Computed values

* BN5Sc3Y in Imm2: MACE-MPA-0 (machine-learned potential) atomic volume 11.9 Å3/atom
* Si2Sn3 in R-3m: GFN1-xTB (tight binding) atomic volume 28.6 Å3/atom
* C5H6N2O5 in P-1: rVV10 atomic volume 9.1 Å3/atom; vs measured: volume 9.51 Å³/atom (298 K, diffraction)
* wurtzite MgS in P63mc, input structure: wurtzite (B4): r2SCAN+D4 atomic volume 22.5 Å3/atom; vs measured: MgS (Fm-3m): volume 17.61 Å³/atom (diffraction)